DFT results

When TiO2 (P42/mnm) is measured, the bulk modulus is 210 GPa (rutile). When rutile TiO2 in P42/mnm is calculated with PET-OMat-S (machine-learned potential), the compression modulus is 210 GPa.
We ran HSE06@PBE on In$_{3}$AlO$_{6}$ in R32 and found that its calculated minimum direct band gap is 3.382 eV.
When Ba$_{3}$HfPb$_{2}$O$_{9}$ in Amm2 is calculated with revPBE, the calculated minimum direct band gap is 0.502 eV.
We ran WC on CoNiAl$_{4}$ in P4/nmm and found that its calculated band gap is 0.00 eV.
We ran HSE06@PBE on CaAl$_{2}$ZrO$_{6}$ in I$\bar{4}$2m (external pressure of 5 GPa) and found that its calculated minimum direct band gap is 4.662 eV.
When TiCrMo$_{2}$N$_{4}$ in P3m1 (external pressure of 2.5 GPa) is calculated with DFT (LDA), the density of states within about 0.2 eV of the Fermi energy is 0.464 states/eV per atom.
When Ni2GaAl in P4/mmm is calculated with DFT (LDA), the formation energy per atom is -0.55 eV per atom.
We ran hybrid DFT (HSE06) on macedonite (PbTiO$_{3}$) and found that its calculated minimum direct band gap is 3.576 eV.
We ran SevenNet-l3i5 (machine-learned potential) on TiTaGeSi$_{3}$ in C2 and found that its compression modulus is 146 GPa.
When a 2D sheet of SnPtS$_{4}$ is calculated with DFT (LDA), the CBM depth below vacuum is 5.09 eV.
When Ga4Al3As6P in I-4m2 is calculated with PBE+D3, the direction-averaged hole mass m$_{h}$ (harmonic mean) is 0.156 m_0.
When wolframite-type ScTaO4 in P2/c is calculated with DFT-PBE, the d$_{min}$(Ta–any atom) is 1.904 Å.
When Cs$_{2}$MnSnTe$_{4}$ in Fddd (uniaxial strain ∥ [010]: +3.6%) is calculated with DFT (r2SCAN), the total magnetic moment per atom is 0.62 Bohr magnetons per atom.
We ran MACE-MPA-0 (machine-learned potential) on RbLaRu$_{2}$O$_{6}$ in P4/mmm (remark: without LO-TO splitting) and found that its highest optical phonon frequency at Γ is 640 cm^-1.
When CsLiTa$_{2}$O$_{6}$ in Amm2 is calculated with HSE06@PBE, the calculated band gap is 4.50 eV.
We ran DFT-PBE on TaSbS$_{5}$ in Cmcm and found that its density of states within about 0.4 eV of the Fermi energy is 0.668 states/eV per atom.
When Sr$_{2}$NBr in R$\bar{3}$m (with the lattice vectors of Sr$_{2}$NCl) is calculated with HSE06@PBE, the calculated minimum direct band gap is 2.964 eV.
When K$_{6}$Si$_{2}$O$_{7}$ in P2$_{1}$/c (external pressure of 8 GPa) is calculated with DFT (r2SCAN), the calculated minimum direct band gap is 4.997 eV.
We ran DFT-PBE on MgAg$_{2}$In in Fm$\bar{3}$m (uniaxial strain ∥ [111]: -1.5%) and found that its atomic volume is 19.2 Å3/atom.
We ran LAK on Ba2NI in R-3m and found that its formation energy per atom is -1.25 eV per atom.
We ran PET-OMat-S (machine-learned potential) on YScInN$_{3}$ in Imm2 and found that its G$_{VRH}$ is 93.79 GPa, its Hill-averaged Young's modulus is 235.7 GPa, its Poisson's ratio (Hill) is 0.256, its longitudinal wave velocity of the polycrystalline aggregate is 6.835 km s⁻¹, its transverse elastic wave velocity in the polycrystal is 3.913 km s⁻¹ and its Debye temperature from elastic constants is 548.6 K.
We ran DFT (LDA) on CuVSSe in Pmm2 (-0.5% biaxial strain in the (001) plane) and found that its atomic volume is 18.9 Å3/atom.
When Pt3N in P6322 (on the lattice of Ni3N) is calculated with hybrid DFT (HSE06), the calculated band gap is 0.00 eV.
As measured, unstrained AlN (wurtzite, P63mc) has a band gap of 6.02 eV (298 K). We ran DFT-PBE on 2H-AlN (+1.2% shear, axes [0001] and [11$\bar{2}$0]) and found that its calculated minimum direct band gap is 4.247 eV.
In experiments on unstrained AlP (F-43m), the electronic permittivity is 7.54. When AlP in P6$_{3}$mc (with the lattice vectors of AlAs) is calculated with DFT-PBEsol, the lowest zone-center optical phonon frequency (negative if imaginary) is 113.7 cm^-1 and the mean electronic dielectric constant ε$_{∞}$ is 8.644.
When rock-salt HfN in Fm$\bar{3}$m is calculated with DFT-PBE (remark: without LO-TO splitting), the highest optical phonon frequency at Γ is 487 cm^-1.
We ran DFT-PBEsol on Al$_{2}$PAs in P$\bar{4}$m2 and found that its atomic volume is 21.7 Å3/atom.
We ran DFT-PBEsol on Hg$_{2}$STe in P$\bar{4}$m2 (with the lattice vectors of Cd$_{2}$STe) (remark: doubtful) and found that its G$_{VRH}$ is 6.50 GPa, its Hill-averaged Young's modulus is 18.78 GPa, its C$_{11}$ is 80.66 GPa, its C$_{12}$ is 40.95 GPa, its C$_{13}$ is 52.34 GPa and its C$_{33}$ is 66.47 GPa.
When MgAg$_{2}$CoF$_{7}$ in Ima2 is calculated with PBE+U, the atomic volume is 13.4 Å3/atom.
When 2H graphite (C) (under biaxial strain of -2.4% in the (0001) plane) is calculated with rev-vdW-DF2, the relative change in the (0001) interplanar spacing is -0.508 %.
When BaSrAs4O12 in P2/m is calculated with DFT-PBEsol, the calculated minimum direct band gap is 3.488 eV.
We ran DFT-PBEsol on CoAl$_{7}$ in P$\bar{6}$m2 and found that its theoretical density is 3.390 g cm⁻³, its average nearest-neighbor distance is 2.667 Å, its length of lattice vector a is 2.822 Å, its c is 17.60 Å and its ⟨d⟩ from the Co site to its 6 NNs is 2.410 Å.